Simulation summary

SCAN gives PbGe9 [Imm2] (remark: doubtful) a mean density of states in a window of roughly ±0.2 eV centred on EF of 0.052 states/eV per atom.
GGA-PBE gives HfZrO4 [C2/m] (-0.5% biaxial strain in the (010) plane) an effective mass of electrons of 0.87 m_0.
HSE06@PBE gives InGaP2 [P3m1] a calculated Eg^dir of 1.287 eV. In experiments on Ga0.5In0.5P (alloy, F-43m), the band gap is 1.98 eV.
GGA-PBE predicts that AuSn8Sb [C222] ((001) biaxial strain, ε = -2.4%) has an average volume per atom of 27.9 Å3/atom.
r²SCAN predicts that Fe3C [Pnma] has a mean density of states in a window of roughly ±0.4 eV centred on EF of 0.579 states/eV per atom, a spin polarisation near the Fermi level of -40.11 % and a highest spin magnetic moment among all atomic sites of 2.306 μB.
r²SCAN gives NaMnVF6 [P42nm] a calculated band gap of 0.00 eV.
HSE predicts that YScTaNbO8 [P2] has a calculated Eg^dir of 5.512 eV.
HSE06@PBE predicts that MgHfSi2O7 [C2] (+3% uniaxial deformation along [010]) has a calculated band gap of 6.47 eV.
GGA-PBEsol predicts that AlTaO4 [P-4m2] has an average volume per atom of 9.8 Å3/atom. Measurements on AlTaO4 (C2/m) find a volume of 11.73 Å³/atom (diffraction).
PET-OMat-S (machine-learned potential) gives beta-Ge3N4 [P63/m] a min. optical phonon freq. at Γ (imag. as negative) of 112.2 1/cm.
WC predicts that ZnSiN2 [P-6m2] has a mean density of states in a window of roughly ±0.2 eV centred on EF of 0.274 states/eV per atom and a Fermi velocity averaged over the Fermi surface of 5.155 10⁵ m/s.
PET-OMAD-S (machine-learned potential) gives ScSb3Se3Te3 [Cm] (remark: doubtful: it includes the strain energy of another functional's geometry) a ΔEf of -0.41 eV atom⁻¹.